Calculated properties

| Formula | Space group | System | experimental value | Theory | Remark | Result |
|---|---|---|---|---|---|---|
| MnAu2Ag6 | P-1, no. 2 | - | - | SevenNet-l3i5 (machine-learned potential) | - | atomic volume 18 Å3/atom |
| ordered Ta0.5Nb0.5Sn2 | I422, no. 97 | biaxially strained by +4.5% in the (110) plane, cell otherwise fixed | - | HSE12s | - | electronic DOS in a window of about ±0.2 eV centered on the Fermi energy 0.490 states/eV per atom; strain energy per atom 65.38 meV per atom; average in-plane normal stress (+ tensile, − compressive) 9.168 GPa |
| Pb5CdSe3Te3 | P3m1, no. 156 | - | - | r²SCAN | - | atomic volume 31 Å3/atom |
| Nb2CSe2 | P-3m1, no. 164 | - | - | MACE-MPA-0 (machine-learned potential) | doubtful: it includes the strain energy of another functional's geometry | formation enthalpy -0.8 eV/atom |
| AgAlGeO4 | I-4 | +1.2% biaxial strain in the (001) plane | - | PBEsol | - | calculated E_g 0.8 eV |
| Sb2AsO2 | C2/m | - | - | r2SCAN+D3(BJ) | - | density 5.819 g/cm3; average distance from each atom to its closest neighbor 2.094 Å; unit-cell parameter a 11.29 Å; lattice parameter b 3.576 Å; c 11.13 Å; conventional-cell β 117.2 deg |
| Ag2CoAl3 | P4/mmm, no. 123 | - | - | MACE-MPA-0 (machine-learned potential) | - | formation enthalpy -0.2 eV/atom |
| C18H12P4 | P-1, no. 2 | at 1 GPa | - | LDA | - | hole effective mass m_h* harmonically averaged over directions 1.024 m₀ |
| Rb2CaSe2O8 | R-3m, no. 166 | - | - | GW (G0W0 from HSE06) | - | calculated E_g 7.7 eV |
| Cs2CoSeSF | Cm | +2% uniaxial strain along [11-20] | - | SCAN0 | - | calculated E_g 2.8 eV |
| Na4SrCS | P-6m2 | - | - | HSEsol | - | calculated E_g 0.0 eV |
| Fe3PtNi4 | C2/m | -1.5% biaxial strain in the (010) plane | - | HSE06 | - | electronic DOS in a window of about ±0.2 eV centered on the Fermi energy 0.261 states/eV per atom; spin polarization near the Fermi level -23.94 %; maximum atom-resolved spin moment 3.375 μB |
| CaSc2O4 | Pnma | +4.5% uniaxial strain along [010] | - | HSE06 | - | calculated minimum direct band gap 5.198 eV |
| ordered Mg0.5Cd0.5Se | R3m, no. 160 | - | - | r²SCAN | - | elastic stiffness coefficient c33 83.37 GPa; elastic stiffness coefficient c44 14.28 GPa; ν_VRH 0.354; polycrystalline longitudinal elastic wave velocity v_l 4.051 km/s; aggregate shear-wave velocity V_S 1.923 km/s; Debye characteristic temperature from elastic data 213.3 K |
| ScNb3C2P2 | P3m1, no. 156 | uniaxial ε_[1-100] = +1%, ε_⊥ = 0 | - | PBEsol+DMFT | - | calculated E_g 0.0 eV |
| VPdAu6 | C2/m, no. 12 | - | - | optB88-vdW | - | electronic DOS in a window of about ±0.2 eV centered on the Fermi energy 0.705 states/eV per atom; spin polarization near the Fermi level 42.41 %; maximum atom-resolved spin moment 2.410 μB |
| TiNi4Au | F-43m, no. 216 | at 10 GPa | - | MACE-MPA-0 (machine-learned potential) | - | atomic volume 12 Å3/atom |
| CrAlF6 | P4/mmm, no. 123 | ferromagnetic alignment | - | HSE06 | - | total magnetic moment per atom 0.4 Bohr magnetons per atom |
| AuCd5Ga4 | R-3m | on the lattice of AuZn5Ga4 | - | r²SCAN | - | average distance from each atom to its closest neighbor 2.676 Å; ⟨d⟩ from the Cd site to its 12 NNs 2.851 Å |
| ZrS3 | P21/m | +2.25% shear strain between [001] and [010] | unstrained ZrS3 (P21/m): hole mass = 0.87 m_e (along b, nano-ARPES) | r²SCAN | - | hole effective mass m_h* harmonically averaged over directions 0.735 m₀ |
| MgMnSe2 | P-4m2 | at 6 GPa | - | HSE06 | - | maximum atom-resolved spin moment 4.442 μB |
| PdAg2Se | Cmcm, no. 63 | biaxially strained by -2.25% in the (001) plane, cell otherwise fixed | - | LDA | - | electronic DOS in a window of about ±0.2 eV centered on the Fermi energy 0.134 states/eV per atom |
| ordered Ga0.375Al0.625N | Pm, no. 6 | Pm atomic arrangement with 50% mixed pairs | - | PBE0@PBE | - | calculated E_g 5.3 eV |
| Ti2CN | C2/m, no. 12 | [100] axis strained uniaxially by +3% | - | r²SCAN | - | unit-cell parameter a 10.35 Å; lattice parameter b 3.011 Å; c 5.227 Å; density 5.049 g/cm3; average distance from each atom to its closest neighbor 2.142 Å; shortest C–X distance (X in the first shell) 2.142 Å |